DFT results

[r²SCAN+rVV10] SiC (P-6m2), +1% uniaxial strain along [11-20], other dimensions held: strain energy per atom = 2.329 meV/atom, applied uniaxial stress (σ > 0 for tension) = 5.327 GPa
[PBEsol] tetragonal zircon VBiO4 (I4_1/amd): wavenumber of the lowest-lying optical phonon at the Brillouin zone centre (negative if imaginary) = 71.01 1/cm, isotropic average of the lattice thermal conductivity tensor at room temperature = 2.529 W m-1 K-1, lattice contribution to the thermal conductivity normal to the c axis at room temperature = 2.203 W m-1 K-1, lattice thermal conductivity parallel to c (300 K) = 3.182 W m-1 K-1, average lattice thermal conductivity of the isotopically pure crystal at room temperature = 2.530 W m-1 K-1; vs experimental value: VBiO4 (C2/c): thermal conductivity = 1.74 W/(m K) (polycrystal, 96% dense, 295 K, laser flash diffusivity with DSC heat capacity)
[r2SCAN] CaMgIn (P4/nmm), at 1 GPa: mean density of states in a window of roughly ±0.2 eV centred on EF = 0.398 states/eV per atom
[PBEsol] antiperovskite Li3TeH: wavenumber of the lowest-lying optical phonon at the Brillouin zone centre (negative if imaginary) = 192.5 1/cm, mean high-frequency relative permittivity = 6.518, static refractive index n(0) averaged over directions = 2.553, birefringence (ne − no) = 0.000
[vdW-DF2] VTa3CN3 (P3m1), on the lattice of VW3CN3: mean density of states in a window of roughly ±0.2 eV centred on EF = 0.434 states/eV per atom
[HSE06] Re2PbO6 (P-31m): largest local spin magnetic moment μ_spin = 1.247 μB
[PBEsol] CuScTe2 (P-42_1m): C33 = 79.66 GPa, C44 = 37.94 GPa, Poisson's ratio νH in the Hill approximation = 0.274, aggregate compressional wave velocity VP = 3.893 km/s, aggregate shear-wave velocity VS = 2.173 km/s, Debye characteristic temperature from elastic data = 250.2 K
[PBEsol+D3] Al5P4As (I-4m2), at 1 GPa: calculated lowest direct bandgap = 1.500 eV
[LDA+SOC] Sr2SeTe (P4/mmm) (remark: doubtful: it includes the strain energy of another functional's geometry): ΔEf = -1.88 eV per atom
[rSCAN] C40 TaSi2: calculated energy band gap = 0.00 eV; vs experimental value: band gap = 0 eV (a metal, no gap)
[LDA] SnSi2Ge3 (I-4m2), -1% uniaxial strain along [001]: calculated energy band gap = 0.17 eV
[MS-PBEl] VFeF6 (R-3), +2% biaxial strain in the (0001) plane: net spin moment = 0.38 μ_B/atom